Q: What does MACE-MPA-0+D3(BJ) (machine-learned potential) give for triclinic C18H16N4O2 (P-1, no. 2) (at 4 GPa) (remark: doubtful: it relaxed to a cell whose proportions differ from the given one's by over 8%)?
A: The atomic volume is 8.1 Å³ per atom.
Experiment gives C18H16N4O2 (P-1) at ambient pressure a volume of 9.43 Å³/atom (293 K, diffraction).

Task: estimate the GGA-PBEsol result for rhombohedral Au2 Ga1 Rh1 Sc4 (R-3m, no. 166).
Answer: atomic volume 18.1 Å³ per atom

Task: estimate the rev-vdW-DF2 result for trigonal As2 B7 In1 P6 (P3m1, no. 156) (-1.6% biaxial strain in the (0001) plane).
Answer: atomic volume 13.4 Å³ per atom

Task: estimate the GGA-PBEsol result for tetragonal ordered Mg0.25Hg0.5Zn0.25Te (P-4m2, no. 115).
Answer: atomic volume 32.4 Å³ per atom